| Crystal | Symmetry | System | Functional | Remark | Result | experimental value |
|---|---|---|---|---|---|---|
| Ta₉Cu | Cmmm | - | r2SCAN | - | average DOS within approximately ±0.2 eV of the Fermi level 1.195 states/eV per atom | - |
| rutile vanadium(IV) oxide | P4₂/mnm | +1.5% uniaxial strain parallel to [110] | r2SCAN+rVV10 | - | total magnetic moment per atom 0.33 Bohr magnetons per atom | - |
| Cs2PdIClBr2 | Pm | - | RS-DDH | - | theoretical direct band gap 4.058 eV | - |
| Ti₄AsSb₂Bi | P2/m | - | MS-B86bl | - | average DOS within approximately ±0.2 eV of the Fermi level 0.644 states/eV per atom | - |
| Sr₃TiFe₂O₉ | P4/mmm | -0.8% uniaxial strain parallel to [110] | HSE06 | - | maximum local spin moment 3.684 Bohr magnetons | - |
| GdAgOTe | P4/nmm | - | HSE06 | - | frequency of the lowest Γ-point optical mode (negative values denote imaginary frequencies) 41.61 1/cm | - |
| Ge9Sn | I-4 | +1.6% biaxial strain in the (001) plane | r2SCAN | - | average DOS within approximately ±0.2 eV of the Fermi level 0.005 states/eV per atom; strain energy 4.195 meV atom⁻¹; average in-plane stress (σ_xx + σ_yy)/2 (tensile > 0) 1.883 GPa | - |
| Ti₄RuFe₃ | I4/mmm | -1.5% biaxial strain parallel to (001) | SevenNet-l3i5 (machine-learned potential) | - | strain energy 6.038 meV atom⁻¹; average in-plane stress (σ_xx + σ_yy)/2 (tensile > 0) -4.919 GPa | - |
| orthorhombic tin(II) selenide | Pnma | - | LDA | - | theoretical energy band gap 0.54 eV | band gap = 0.9 eV (approximate) |
| CoIn₃ | P4₂/mnm | +1.6% biaxial strain parallel to (100) | PBEsol | - | average DOS within approximately ±0.4 eV of the Fermi level 0.458 states/eV per atom; strain energy 4.823 meV atom⁻¹; average in-plane stress (σ_xx + σ_yy)/2 (tensile > 0) 2.297 GPa | - |
| MnPd | P4/mmm | +2% biaxial strain parallel to (001) | SevenNet-0 (machine-learned potential) | not the ground state; doubtful: it relaxed to a cell whose proportions differ from the given one's by over 8% | volume per atom 15.3 A^3/atom | unstrained MnPd (P4/mmm): volume = 14.84 Å³/atom (diffraction) |
| strontium lanthanum gallate | I4mm | in the unit cell of SrLaAlO₄ | PBEsol | - | theoretical direct band gap 3.424 eV | - |
| Co2Pt2Ni3 | R-3m | -1.2% uniaxial strain along [1-100] | PET-OMat-S (machine-learned potential) | - | volume per atom 12.5 A^3/atom | - |
| C6H14N4O6 | P21/c | +4.5% biaxial strain in the (100) plane, other dimensions held | r2SCAN+D4 | - | theoretical energy band gap 3.62 eV | - |
| YSc4GaN6 | P3m1 | on the lattice of YSc4InN6 | rMS-RPBEl | - | theoretical direct band gap 1.389 eV | - |
| Ba₃GeTe₄ | P4/mmm | - | B3LYP | - | onset energy of strong light absorption (abs. coeff. 10/μm) 2.147 eV; reflectance at 589 nm 40.34 %; real refractive index (589 nm) 4.470; optical constant k at λ = 589 nm 0.219; real refractive index (193 nm) 2.121; optical constant k at λ = 193 nm 1.555 | - |
| TaNb2Cr2N5 | Imm2 | at 15 GPa | PBEsol+DMFT | - | maximum dynamically screened moment of a d shell in the paramagnetic state 2.335 Bohr magnetons; maximum equal-time d-shell moment 2.739 Bohr magnetons | - |
| Ta₂MoSi₅C₈ | R3m | - | r2SCAN | - | average DOS within approximately ±0.4 eV of the Fermi level 0.310 states/eV per atom | - |
| AuAg₈ | I4/mmm | +1.5% biaxial strain parallel to (001) | LDA | - | average DOS within approximately ±0.2 eV of the Fermi level 0.266 states/eV per atom | - |
| C₆H₁₂N₂S₄ | P-1 | pressure: 1 GPa | HISS | - | theoretical energy band gap 1.41 eV | - |
| FeCo₂Ni₂ | R3m | +1.5% biaxial strain parallel to (0001) | PBEsol | - | average DOS within approximately ±0.2 eV of the Fermi level 1.202 states/eV per atom; spin polarisation near the Fermi level -69.49 %; maximum local spin moment 2.472 Bohr magnetons; strain energy 6.117 meV atom⁻¹; average in-plane stress (σ_xx + σ_yy)/2 (tensile > 0) 6.151 GPa | - |
| SrTiH₄ | R-3m | pressure: 6 GPa | vdW-DF3-opt2 | - | theoretical energy band gap 0.00 eV | - |
| Sr₂Ca₂Sb₂Se | I4/mmm | in the unit cell of Ba₂Ca₂Sb₂Se | TASK | - | electron effective mass 0.58 m_e | - |
| Ag₂CaSiS₄ | Pmn2₁ | -1.5% biaxial strain parallel to (001) | r2SCAN | - | 50th-percentile optical transition energy 6.338 eV; strain energy 2.272 meV atom⁻¹; average in-plane stress (σ_xx + σ_yy)/2 (tensile > 0) -1.003 GPa | - |